First-principles data

Q: What does DFT-r2SCAN give for rubidium magnesium phosphide (RbMgP) (space group P4/nmm, No. 129)?
A: The ΔH_f is -0.78 eV/atom.

Q: What does DFT-PBEsol give for sodium lithium tantalum sulfide (NaLiTa2S4) (space group P-3m1, No. 164)?
A: The B_0 is 89 GPa.

Q: What does DFT-PBEsol give for TaCr2 (space group Fd-3m) (+2.25% biaxial strain in the (111) plane, other dimensions held)?
A: The minimum optical phonon frequency ω_min at the Γ point (imaginary modes negative) is 140.3 1/cm.

Q: What does DFT (LDA) give for cubic NbC (+2% equibiaxial strain in (110)) (remark: doubtful)?
A: The E_strain is 17.11 meV atom⁻¹.

Task: estimate the DFT-HSE06 result for magnesium cadmium zinc telluride (Mg2CdZn2Te5) (space group R3m, No. 160).
Answer: calculated direct band gap 2.091 eV and directionally averaged hole effective mass (harmonic mean) 0.373 m_e

Task: estimate the DFT-PBEsol result for NaIrTe2 (space group R3m).
Answer: directionally averaged hole effective mass (harmonic mean) 0.480 m_e, shear modulus (VRH average) 14.49 GPa, E_VRH 39.47 GPa, elastic tensor component C11 112.2 GPa and elastic tensor component C12 38.72 GPa

Task: estimate the OFR2 result for iron cobalt palladium nitride (FeCo2PdN) (space group P4/mmm, No. 123) ([110], [001] shear strain component = +1.12%).
Answer: net magnetization 1.24 μ_B/atom

Task: estimate the PET-OMat-S (machine-learned potential) result for KMg2Cd2P3 (space group R-3m).
Answer: B_0 40 GPa

Task: estimate the DFT-PBEsol result for Zr2Pt2GeSn (space group R3m, No. 160) (using the Ti2Pt2GeSn cell parameters).
Answer: static ε_r 19.2

Task: estimate the LAK result for ordered Mg0.6Zn0.4Se (space group R-3m, No. 166).
Answer: calculated E_g 1.28 eV

Q: What does PET-OMAD-S (machine-learned potential) give for ordered Cd0.2Zn0.8Te (space group R3m, No. 160)?
A: The V/N is 29.2 Å3/atom.

Q: What does DFT-PBEsol give for AgF2 (space group P21/c) (+1% biaxial strain in the (001) plane, other dimensions held)?
A: The average nearest-neighbor distance is 2.079 angstrom, the shortest Ag–X distance (X in the first shell) is 2.079 angstrom and the longest Ag–X distance (X = first-shell neighbor) is 2.089 angstrom.

Q: What does RPA@r2SCAN give for rubidium potassium niobium oxide (RbKNb2O6) (space group I4mm, No. 107) (remark: doubtful: the cell and its end members may not have kept one structure)?
A: The mixing enthalpy with respect to P4mm KNbO3 and P4mm RbNbO3 is -4.390 meV atom⁻¹.

Task: estimate the DFT-PBEsol result for ordered Ge0.5Si2.5C (space group Amm2, No. 38).
Answer: ΔH_f 0.30 eV/atom

Q: What does DFT-r2SCAN give for As2O3 (space group P31c, No. 159) (5 GPa) (remark: without LO-TO splitting)?
A: The highest-frequency Γ mode without LO–TO splitting is 766 1/cm.
In the lab, As2O3 (P21/c) at ambient pressure shows a highest zone-centre phonon of 814 cm⁻¹ (Raman).

Task: estimate the MEAM (force field) result for fluorite-type PtAl2 (space group Fm-3m) (+3.38% shear strain between [001] and [110]).
Answer: E_strain 6.073 meV atom⁻¹ and τ_shear 3.259 GPa